DFT results

According to AM05, tetragonal HfGeO4 (I4_1/a, No. 88) (+2.4% biaxial strain in the (001) plane) has a volume of 10.6 Å³ per atom. In the lab, unstrained HfGeO4 (I41/a) shows a volume of 10.34 Å³/atom (diffraction).

According to GLLB-SC, triclinic SiAsS (P-1, No. 2) (+2.4% uniaxial strain along [100], other dimensions held) has a calculated smallest direct gap of 2.781 eV.

At the r²SCAN level, tetragonal ordered InAs0.6Sb0.4 (I-4m2, No. 119) shows a volume of 31.1 Å³ per atom.

At the B1WC level, BeZnSe2 (Pna21) (at 1.5 GPa) shows a calculated band gap of 3.65 eV.

According to LDA, cubic Cs2VMnF6 (Fm-3m, No. 225) has a magnetic moment of 0.20 μB per atom.

According to GGA-PBEsol, orthorhombic Al2B4N3P3 (C222, No. 21) (+3% uniaxial strain along [100]) (remark: without LO-TO splitting) has a highest zone-center phonon of 891 cm⁻¹.

At the rVV10 level, triclinic PdS2Cl6 (P-1, No. 2) (at 1 GPa) shows a volume of 23.9 Å³ per atom.

At the SevenNet-0 (machine-learned potential) level, orthorhombic NbAu (Pmma, No. 51) shows a volume of 18.0 Å³ per atom.

According to WC, NiAs-type IrSb (+2.4% uniaxial strain along [1-100]) has a density of states within about 0.2 eV of the Fermi level of 0.496 states/eV per atom and a mean Fermi velocity of 7.214 10⁵ m/s.

According to HSE, monoclinic La6N2O2SeS3 (Cm, No. 8) (remark: doubtful: it includes the strain energy of another functional's geometry) has an energy of mixing from La3NOS2 and La3NOSe2 in the C2/m structure of 8.083 meV/atom.

According to r²SCAN, double perovskite LiLa2NbO6 (+1% biaxial strain in the (001) plane, other dimensions held) (remark: without LO-TO splitting) has a highest zone-center phonon of 706 cm⁻¹.

According to HSE, La2NiGa3 (Pmm2) has a lowest optical phonon at the zone centre (negative if imaginary) of 57.74 cm⁻¹.

According to BLYP+D3, alpha-O (C2/m) (at 3 GPa) has a lowest optical phonon at the zone centre (negative if imaginary) of 11.95 cm⁻¹.

At the GGA-PBEsol level, tetragonal ordered Cd0.2Hg0.8Se0.4Te0.6 (I-4m2, No. 119) shows a volume of 32.1 Å³ per atom.

At the HSE06+D3(BJ) level, trigonal Mo3PtS7Te (P3m1, No. 156) shows a formation energy of -0.62 eV per atom.

At the rev-vdW-DF2 level, monoclinic MgSnO3 (C2/m, No. 12) shows a calculated band gap of 2.20 eV. In experiments on MgSnO3 (phase not stated), the optical gap is 3.38 eV (film, direct allowed, spray-deposited from 1:1 Mg:Sn solution, annealed at 500 C, Tauc plot).

At the GGA-PBEsol level, hexagonal Sc2TiO (P6_3/mmc, No. 194) (remark: without LO-TO splitting) shows a highest zone-center phonon of 400 cm⁻¹.

According to MACE-MPA-0 (machine-learned potential), tetragonal Cd4Zn2Al (I4/mmm, No. 139) (remark: doubtful: it relaxed to a cell whose proportions differ from the given one's by over 8%) has a lowest optical phonon at the zone centre (negative if imaginary) of -41.63 cm⁻¹.

At the PET-MAD-S 1.6 (machine-learned potential) level, ilmenite-type ZnSnO3 (R-3) (+1.2% uniaxial strain along [0001]) shows a lowest optical phonon at the zone centre (negative if imaginary) of 115.2 cm⁻¹.

According to LC-ωPBE, orthorhombic La2Y2O4TeSe (Amm2, No. 38) (+1% biaxial strain in the (001) plane) has a calculated smallest direct gap of 7.514 eV.

According to GGA-PBEsol, Ga3Al2PAs4 (R3m) (remark: without LO-TO splitting) has a highest zone-center phonon of 377 cm⁻¹.

According to r²SCAN, rhombohedral Zn2HfSnO6 (R3, No. 146) has a density of 7.584 g/cm³, a mean distance to the nearest neighbour of 2.034 Å, a lattice constant a of 5.312 Å, a lattice constant c of 14.08 Å, a mean distance from Sn to its 6 nearest neighbours of 2.081 Å and a mean distance from Hf to its 6 nearest neighbours of 2.098 Å.

According to HSE06+D3, SiSe2 (P-3m1) has a calculated band gap of 1.13 eV. In experiments on SiSe2 (phase not stated), the band gap is 2.4 eV.

At the r²SCAN level, orthorhombic Sn3PbSi2 (Imm2, No. 44) (+3.6% biaxial strain in the (100) plane, other dimensions held) shows a mean distance to the nearest neighbour of 2.731 Å, a shortest distance from Pb to its first shell of neighbours of 2.774 Å and a longest distance from Pb to its first shell of neighbours of 2.930 Å.